{"formula": "cubic Ti5Ru3", "sg": "Im-3m", "xc": "LDA+SOC", "electronic DOS in a window of about ±0.2 eV centered on the Fermi energy [states/eV per atom]": 1.139, "max. atomic spin moment m_s [μ_B]": 0.001}
{"formula": "hexagonal SrAuAs", "sg": "P-6m2", "case": "biaxial ε_∥ = +1.2%, (0001) plane", "xc": "DFT-PBEsol", "electronic DOS in a window of about ±0.2 eV centered on the Fermi energy [states/eV per atom]": 0.228, "mean magnitude of the group velocity on the Fermi surface [10⁵ m/s]": 3.781, "total energy per atom referenced to zero strain [meV/atom]": 4.001, "average of the two in-plane principal stresses (tension taken as positive) [GPa]": 2.225}
{"formula": "tetragonal ScZrBi", "sg": "P4/nmm", "xc": "PBEsol+U", "electronic DOS in a window of about ±0.2 eV centered on the Fermi energy [states/eV per atom]": 0.920}
{"formula": "tetragonal SrPt2SnGe", "sg": "P4/nmm", "xc": "DFT (r2SCAN)", "electronic DOS in a window of about ±0.2 eV centered on the Fermi energy [states/eV per atom]": 0.430}
{"formula": "monoclinic La3Sn4Ge2", "sg": "C2/m", "case": "same cell size and shape as La3Al4Ge2", "xc": "DFT (r2SCAN)", "electronic DOS in a window of about ±0.2 eV centered on the Fermi energy [states/eV per atom]": 0.573}
{"formula": "tetragonal Al3Ni4", "sg": "I4/mmm", "case": "same cell size and shape as Ti3Ni4", "xc": "OFR2", "electronic DOS in a window of about ±0.2 eV centered on the Fermi energy [states/eV per atom]": 0.676}
{"formula": "UAsTe", "sg": "I4/mmm", "experiment": "ordered moment 1.59 μB (for U, at liquid helium temperature, by neutron diffraction)", "xc": "LDA (VWN)", "electronic DOS in a window of about ±0.2 eV centered on the Fermi energy [states/eV per atom]": 2.509, "spin polarisation near the Fermi level [%]": 82.04, "max. atomic spin moment m_s [μ_B]": 1.776}
{"formula": "monoclinic Ba3Al2In4", "sg": "C2/m", "case": "same cell size and shape as Sr3Al2In4", "xc": "DFT (r2SCAN)", "electronic DOS in a window of about ±0.2 eV centered on the Fermi energy [states/eV per atom]": 0.436}
{"formula": "MnBi2FeO6", "sg": "R-3", "xc": "DFT (r2SCAN)", "electronic DOS in a window of about ±0.2 eV centered on the Fermi energy [states/eV per atom]": 0.232, "spin polarisation near the Fermi level [%]": -54.79, "max. atomic spin moment m_s [μ_B]": 3.600}
{"formula": "tetragonal TaRu2Ni3Al4", "sg": "P4mm", "xc": "r2SCAN+rVV10", "electronic DOS in a window of about ±0.2 eV centered on the Fermi energy [states/eV per atom]": 0.512}
{"formula": "orthorhombic TiNb3B4", "sg": "Pmm2", "xc": "r2SCAN+D3(BJ)-ATM", "electronic DOS in a window of about ±0.2 eV centered on the Fermi energy [states/eV per atom]": 0.265}
{"formula": "SrPbZnSb2", "sg": "Cmc21", "xc": "optPBE-vdW", "electronic DOS in a window of about ±0.2 eV centered on the Fermi energy [states/eV per atom]": 0.065}
{"formula": "orthorhombic Hf3Ti2In3", "sg": "Immm", "case": "+2.4% [001]/[100] shear strain", "xc": "HSEsol+SOC", "electronic DOS in a window of about ±0.2 eV centered on the Fermi energy [states/eV per atom]": 0.534}
{"formula": "rhombohedral W3VCrN5", "sg": "R3m", "case": "at p = 3 GPa", "xc": "DFT-PBEsol", "remark": "not the ground state", "electronic DOS in a window of about ±0.2 eV centered on the Fermi energy [states/eV per atom]": 0.616, "spin polarisation near the Fermi level [%]": 13.74, "max. atomic spin moment m_s [μ_B]": 2.353}
{"formula": "VMoP2", "sg": "P63/mmc", "xc": "AM05+SOC", "electronic DOS in a window of about ±0.2 eV centered on the Fermi energy [states/eV per atom]": 0.540}
{"formula": "monoclinic W2TaSe6", "sg": "Cm", "case": "same cell size and shape as W2VSe6", "xc": "rev-vdW-DF2", "electronic DOS in a window of about ±0.2 eV centered on the Fermi energy [states/eV per atom]": 0.410}
{"formula": "cubic ReFeCoGe", "sg": "F-43m", "xc": "PBEsol+SOC", "electronic DOS in a window of about ±0.2 eV centered on the Fermi energy [states/eV per atom]": 0.911, "max. atomic spin moment m_s [μ_B]": 1.587, "largest orbital moment magnitude on any atom [μ_B]": 0.100}
{"formula": "Au8Ag", "sg": "I4/mmm", "xc": "DFT-PBEsol", "electronic DOS in a window of about ±0.2 eV centered on the Fermi energy [states/eV per atom]": 0.285}
{"formula": "tetragonal HfTiNbSn", "sg": "P4mm", "xc": "N12", "electronic DOS in a window of about ±0.2 eV centered on the Fermi energy [states/eV per atom]": 0.730, "mean magnitude of the group velocity on the Fermi surface [10⁵ m/s]": 3.604}
{"formula": "monoclinic CoPdNi2Si4", "sg": "Pm", "case": "biaxial ε_∥ = +3%, (001) plane", "xc": "DFT (LDA)", "electronic DOS in a window of about ±0.2 eV centered on the Fermi energy [states/eV per atom]": 0.288}
{"formula": "orthorhombic AgPdNiGa", "sg": "Pmmm", "xc": "HSE12s", "electronic DOS in a window of about ±0.2 eV centered on the Fermi energy [states/eV per atom]": 0.163}
{"formula": "rhombohedral Ta2Au2C", "sg": "R-3m", "xc": "r2SCAN+SOC", "electronic DOS in a window of about ±0.2 eV centered on the Fermi energy [states/eV per atom]": 0.399}
{"formula": "CuAg3Au3In3", "sg": "P3m1", "xc": "v2-sregTM", "electronic DOS in a window of about ±0.2 eV centered on the Fermi energy [states/eV per atom]": 0.350}
{"formula": "cubic HfMnAuRh", "sg": "F-43m", "case": "same cell size and shape as HfMnIrRh", "xc": "DFT (r2SCAN)", "electronic DOS in a window of about ±0.2 eV centered on the Fermi energy [states/eV per atom]": 0.564, "mean magnitude of the group velocity on the Fermi surface [10⁵ m/s]": 6.148, "spin polarisation near the Fermi level [%]": -17.55, "max. atomic spin moment m_s [μ_B]": 4.065}
{"formula": "Ru3Si2B2", "sg": "Cmmm", "xc": "DFT (r2SCAN)", "electronic DOS in a window of about ±0.2 eV centered on the Fermi energy [states/eV per atom]": 0.287}
{"formula": "tetragonal Au4Ag", "sg": "I4/m", "xc": "hybrid DFT (HSE06)", "electronic DOS in a window of about ±0.2 eV centered on the Fermi energy [states/eV per atom]": 0.206}
{"formula": "tetragonal CrCu2ZnN", "sg": "P4/mmm", "case": "biaxial ε_∥ = -1.5%, (001) plane", "xc": "DFT (r2SCAN)", "electronic DOS in a window of about ±0.2 eV centered on the Fermi energy [states/eV per atom]": 0.320, "spin polarisation near the Fermi level [%]": 2.17, "max. atomic spin moment m_s [μ_B]": 2.767}
{"formula": "monoclinic W5Mo", "sg": "C2/m", "case": "(100)-plane biaxial strain: +3.6%, cell clamped out of plane", "xc": "DFT-PBEsol", "electronic DOS in a window of about ±0.2 eV centered on the Fermi energy [states/eV per atom]": 0.508, "total energy per atom referenced to zero strain [meV/atom]": 84.19, "average of the two in-plane principal stresses (tension taken as positive) [GPa]": 22.47}
{"formula": "cubic ordered BaMo0.5W0.5O3", "sg": "Fm-3m", "xc": "MS2", "remark": "doubtful: the cell isn't fully relaxed", "electronic DOS in a window of about ±0.2 eV centered on the Fermi energy [states/eV per atom]": 0.282, "spin polarisation near the Fermi level [%]": -4.05, "max. atomic spin moment m_s [μ_B]": 1.620}
{"formula": "tetragonal ZrTiNbSb", "sg": "I4/mmm", "xc": "DFT (r2SCAN)", "electronic DOS in a window of about ±0.2 eV centered on the Fermi energy [states/eV per atom]": 0.645}
{"formula": "Cu2InSn", "sg": "Cmmm", "xc": "DFT (LDA)", "electronic DOS in a window of about ±0.2 eV centered on the Fermi energy [states/eV per atom]": 0.339, "mean magnitude of the group velocity on the Fermi surface [10⁵ m/s]": 10.58}
{"formula": "orthorhombic CrMoAs2", "sg": "Pmc2_1", "case": "at p = 4 GPa", "xc": "r2SCAN-L", "electronic DOS in a window of about ±0.2 eV centered on the Fermi energy [states/eV per atom]": 0.779}